Simulation summary

DFT-r2SCAN gives magnesium cadmium zinc telluride (MgCd4ZnTe6) (Cm, monoclinic) a shortest distance from Zn to its first shell of neighbours of 2.658 Å and a longest distance from Zn to its first shell of neighbours of 2.708 Å. CHGNet 0.3.0 (machine-learned potential) gives cristobalite-type BAsO4 (I-4) a volume of 12 Å³ per atom. As measured, it has a volume of 11.26 Å³/atom (diffraction). PET-MAD-S 1.6 (machine-learned potential) predicts that Cd4S3Te (P3m1) (remark: without LO-TO splitting) has a top optical phonon of 291 cm⁻¹. DFT-r2SCAN gives MgZn2Se3 (P3m1) an elastic constant C13 of 35.80 GPa, an elastic constant C33 of 107.6 GPa and an elastic constant C44 of 19.99 GPa. PW91 gives PtNiAgCu5 (Pmm2) a density of states within about 0.2 eV of the Fermi level of 0.463 states/eV per atom. GFN1-xTB (tight binding) predicts that Cu5Cl3Br2 (Immm, orthorhombic) has a volume of 18 Å³ per atom. DFT (LDA) predicts that hafnium zirconium oxide (HfZrO4) (Pc, monoclinic) has a lattice constant a of 5.065 Å, a lattice constant b of 5.159 Å, a lattice constant c of 5.220 Å, a density of 8.239 g/cm³, a mean distance to the nearest neighbour of 2.062 Å and a β of the conventional cell of 99.51 °. DFT-PBEsol predicts that HfTiSiGeO8 (I-4m2, tetragonal) (on the lattice of HfZrSiGeO8) has a mean distance to the nearest neighbour of 1.774 Å and a mean distance from the Ti site to its 8 nearest neighbours of 2.150 Å. DFT-PBE gives SrFe2ZrO6 (R32) (remark: doubtful) a mean electron mass of 6.75 electron masses. DFT (LDA) predicts that cubic perovskite BaTiO3 has a volume of 12 Å³ per atom. In experiments on BaTiO3 (Pm-3m), the volume is 13.61 Å³/atom (diffraction). SevenNet-0+D3(BJ) (machine-learned potential) gives ilmenite LiNbO3 a volume of 11 Å³ per atom. Experiment gives it a volume of 11.26 Å³/atom (diffraction). PET-OMat-S (machine-learned potential) gives RbCs3BrICl2 (P4/mmm, tetragonal) a volume of 49 Å³ per atom.